Calculated properties

crystal	symmetry	system	functional	remark	result	observed
TaFeSe4	-	sheet, uniaxial Δa/a0 = +3.6%, with a the shortest lattice vector	PBE	-	D(E) averaged from about 0.2 eV below to about 0.2 eV above EF 0.298 states/eV per atom; strain energy Es 10.58 meV atom⁻¹; 2D uniaxial stress σ (positive in tension) 2.844 N/m	-
ReTaSe4	#187	at the lattice parameters of TiReSe4	PBE+D3(BJ)	-	D(E) averaged from about 0.2 eV below to about 0.2 eV above EF 0.762 states/eV per atom	-
FeCo	#166	-	LDA	-	D(E) averaged from about 0.2 eV below to about 0.2 eV above EF 1.106 states/eV per atom; avg. Fermi velocity vF 2.912 10⁵ m/s; spin polarisation near the Fermi level -70.90 %; largest single-site spin moment (m_max) 2.594 μB	FeCo (ordered CsCl type, Pm-3m): ordered moment 3.05 μB (for Fe, approximate)
rock-salt ScP	#225	-	LAK	-	D(E) averaged from about 0.2 eV below to about 0.2 eV above EF 0.085 states/eV per atom	-
Ni4GeSn	P-6m2	at 7.5 GPa	PBEsol	-	D(E) averaged from about 0.2 eV below to about 0.2 eV above EF 0.581 states/eV per atom	-
MoNbN2	#164	under uniaxial strain of -3% in the [0001] direction, other dimensions fixed	PBE	-	D(E) averaged from about 0.2 eV below to about 0.2 eV above EF 0.389 states/eV per atom; applied uniaxial stress (σ > 0 for tension) -25.17 GPa	-
C11b MoSi2	-	uniaxial [001] strain of -1.2%	PBEsol	-	D(E) averaged from about 0.2 eV below to about 0.2 eV above EF 0.083 states/eV per atom	-
Cu2Ba2PSb	#187	(0001)-plane biaxial strain: +2%	PBE	doubtful	D(E) averaged from about 0.2 eV below to about 0.2 eV above EF 0.170 states/eV per atom	-
D022 Pt3V	#139	under uniaxial strain of -3% in the [110] direction, other dimensions fixed	PBE	-	D(E) averaged from about 0.2 eV below to about 0.2 eV above EF 0.882 states/eV per atom; avg. Fermi velocity vF 3.298 10⁵ m/s; spin polarisation near the Fermi level 25.67 %; largest single-site spin moment (m_max) 0.522 μB	unstrained Pt3V (phase not stated): ordered moment 1 μB (for V, 1.7 K, atomically ordered)
ordered W0.5Mo0.5N	#156	6 GPa	revPBE	-	D(E) averaged from about 0.2 eV below to about 0.2 eV above EF 0.348 states/eV per atom	-
ordered Zr0.5Ti0.5C	#12	-	PBEsol	-	D(E) averaged from about 0.2 eV below to about 0.2 eV above EF 0.154 states/eV per atom	-
MoWTa2C4	#38	(010)-plane biaxial strain: +3%	PBE	-	D(E) averaged from about 0.2 eV below to about 0.2 eV above EF 0.615 states/eV per atom	-
CuCo2	#139	-	LDA	-	D(E) averaged from about 0.2 eV below to about 0.2 eV above EF 1.401 states/eV per atom; avg. Fermi velocity vF 2.383 10⁵ m/s; spin polarisation near the Fermi level -77.28 %; largest single-site spin moment (m_max) 1.594 μB	-
hcp Co	-	-	PBEsol	-	D(E) averaged from about 0.2 eV below to about 0.2 eV above EF 0.852 states/eV per atom; spin polarisation near the Fermi level -62.03 %; largest single-site spin moment (m_max) 1.552 μB	ordered moment 1.72 μB (for Co, 0 K, neutron diffraction)
MnCuP	#129	-	WC	-	D(E) averaged from about 0.2 eV below to about 0.2 eV above EF 0.269 states/eV per atom; largest single-site spin moment (m_max) 3.029 μB	-
AuSbSe2	R3m	-	r2SCAN	-	D(E) averaged from about 0.2 eV below to about 0.2 eV above EF 0.521 states/eV per atom; avg. Fermi velocity vF 7.215 10⁵ m/s	-
LiAuPbAl	F-43m	-	SCAN	-	D(E) averaged from about 0.2 eV below to about 0.2 eV above EF 0.402 states/eV per atom; avg. Fermi velocity vF 9.602 10⁵ m/s	-
NiCoSi2	#31	-	r2SCAN	-	D(E) averaged from about 0.2 eV below to about 0.2 eV above EF 0.332 states/eV per atom	-
Hf2Sr2SiCl5	#71	(010) in-plane biaxial strain of +1%, no out-of-plane cell relaxation	PBE	doubtful	D(E) averaged from about 0.2 eV below to about 0.2 eV above EF 0.263 states/eV per atom	-
NbMo5	Cmmm	+2% biaxial strain in the (001) plane, other dimensions held	PBEsol	-	D(E) averaged from about 0.2 eV below to about 0.2 eV above EF 0.554 states/eV per atom; average in-plane stress (σxx + σyy)/2 (tensile > 0) 10.79 GPa	-
Fe4Mn	#139	-	PBE	doubtful	D(E) averaged from about 0.2 eV below to about 0.2 eV above EF 0.944 states/eV per atom; spin polarisation near the Fermi level 9.60 %; largest single-site spin moment (m_max) 2.345 μB	-
La2Au2GeIn	#156	uniaxial [1-100] strain of +2%	revPBE+D3(BJ)	-	D(E) averaged from about 0.2 eV below to about 0.2 eV above EF 0.615 states/eV per atom	-
BiAs3Se2Te4	#44	-	PW91	-	D(E) averaged from about 0.2 eV below to about 0.2 eV above EF 0.517 states/eV per atom	-
Sn2Pt2Y	#139	-	PBE	-	D(E) averaged from about 0.2 eV below to about 0.2 eV above EF 0.520 states/eV per atom	-
Sn2PbSi	Pmm2	-1.5% biaxial strain in the (001) plane	LDA (VWN)	doubtful	D(E) averaged from about 0.2 eV below to about 0.2 eV above EF 0.150 states/eV per atom	-
NiRuGeSi	#6	at the lattice parameters of CoNiGeSi	PBE	doubtful	D(E) averaged from about 0.2 eV below to about 0.2 eV above EF 0.255 states/eV per atom	-
SnGe2Si5	P3m1	+1.6% biaxial strain in the (0001) plane	PBEsol+SOC	-	D(E) averaged from about 0.2 eV below to about 0.2 eV above EF 0.103 states/eV per atom	-
alpha-WP2	-	uniaxial [100] strain of -0.75%	PBEsol	-	D(E) averaged from about 0.2 eV below to about 0.2 eV above EF 0.268 states/eV per atom; strain energy Es 1.057 meV atom⁻¹; applied uniaxial stress (σ > 0 for tension) -3.076 GPa	-
δ-VN	-	-	PBE	-	D(E) averaged from about 0.2 eV below to about 0.2 eV above EF 0.844 states/eV per atom; avg. Fermi velocity vF 4.310 10⁵ m/s; Voigt–Reuss–Hill shear modulus 158.1 GPa; aggregate Young's modulus Y (VRH) 405.9 GPa; elastic stiffness constant C11 610.0 GPa; elastic stiffness constant C12 165.2 GPa	shear modulus 159 GPa (isotropic average), Young's modulus 380 GPa (cubic, 298 K); VN (Fm-3m): C12 135 GPa (film, line-focus acoustic microscopy); VN (cubic, Fm-3m): C11 537 GPa (epitaxial single-crystal film on MgO(001), 2.6 um thick, SAW velocity directional variation)
Ni4PtFe3	#166	(0001)-plane biaxial strain: +2.25%	AM05	-	D(E) averaged from about 0.2 eV below to about 0.2 eV above EF 1.063 states/eV per atom; spin polarisation near the Fermi level -69.96 %; largest single-site spin moment (m_max) 2.630 μB	-
ordered NiGe0.5Si0.5	#25	-	WC	-	D(E) averaged from about 0.2 eV below to about 0.2 eV above EF 0.308 states/eV per atom; avg. Fermi velocity vF 5.868 10⁵ m/s	-
CdAg3	#194	uniaxial [11-20] strain of +2%	PBE	-	D(E) averaged from about 0.2 eV below to about 0.2 eV above EF 0.228 states/eV per atom	-